| Formula | Space group | System | Theory | Remark | Result | experimental value |
|---|---|---|---|---|---|---|
| AlGaO₃ | #148 | - | GLLB-SC | - | calculated min. direct gap 6.775 eV | AlGaO3 (alloy, R-3c): band gap = 6.45 eV (film, XPS energy-loss onset) |
| TiGeSi | #13 | - | PBE | - | atomic volume 15.2 Å³/atom | - |
| V₄Zn₅ | #139 | In_{Zn} (8-fold site), 20% In doping | vdW-DF2 | doubtful: the average over energy may be far from the value at the Fermi level itself, and can even change the other way | mean density of states in a window of roughly ±0.4 eV centred on EF 0.609 states/eV per atom | - |
| NbP(112̄0) surface | #187 | 8.3 Å thick film | LDA | doubtful: it includes the strain energy of another functional's geometry | surface energy σ 2.64 J/m2 | - |
| β-Ga2O3 | C2/m | (100) surface, 11.9 Å film | LDA | - | calculated min. direct gap 2.167 eV | bulk Ga2O3 (β, C2/m): smallest direct gap = 4.9 eV (ARPES) |
| Ba₂AlSb(010) surface | #38 | 10.5 Å thick film | PBE | - | surface energy σ 0.60 J/m2 | - |
| rutile SnO2 | P42/mnm | - | PBE | - | atomic volume 12.5 Å³/atom | volume = 11.91 Å³/atom (diffraction) |
| vacancy-ordered double perovskite Cs₂SnCl₆ | - | Hᵢ⁰, relative to the pure elements, supercell of 36 atoms | PBE | - | defect formation energy 1.05 eV | - |
| BiSbS₃ | #11 | two-dimensional structure, 2-layer slab | PBEsol+D3(BJ) | - | ionization energy 5.86 eV | - |
| 3C-SiC | - | Cᵢ⁰, supercell of 54 atoms | PBE | doubtful: the moment doesn't fit the electron count, so bands are partly filled on this k-mesh | total spin magnetic moment of the cell 0.963 μ_B; maximum local spin moment 0.294 μ_B | - |
| CuNi3Sn2 | - | (001) film, about 13 Å thick ({001} on the underlying tetragonal axes), with Si for the outermost Sn | PBE | - | E_vac − EF 4.43 eV | - |
| ordered MoS₁.₅Te₀.₅ | #156 | Nb_{Mo} (next to 6 S), sublattice concentration 1/8 | MACE-MPA-0+D3(BJ) (machine-learned potential) | - | substitution energy -0.46 eV | - |
| MgZn₂S₂Se | #156 | P_{Se}, (0001) biaxial strain ε∥ = +1.5% (ordered-cell indexing), 1 of 4 sublattice sites | HSE06 | - | calculated largest spacing between adjacent energy levels near the Fermi level 2.342 eV; calculated energy separation between the highest filled and lowest empty states 0.000 eV | - |
| ordered NiGa₀.₅Al₀.₅(110) surface | #225 | 8.1 Å thick film | WC | - | mean density of states in a window of roughly ±0.2 eV centred on EF 0.484 states/eV per atom | - |
| ordered Bi₂S₁.₅Se₁.₅ | #12 | - | PBE+D3(BJ) | - | atomic volume 26.9 Å³/atom | - |
| IrPt2Ni5Si8 | Pm | neutral Pt-on-Ni antisite (site 2 of 5), 32-atom cell | r2SCAN | - | mean density of states in a window of roughly ±0.4 eV centred on EF 0.247 states/eV per atom | - |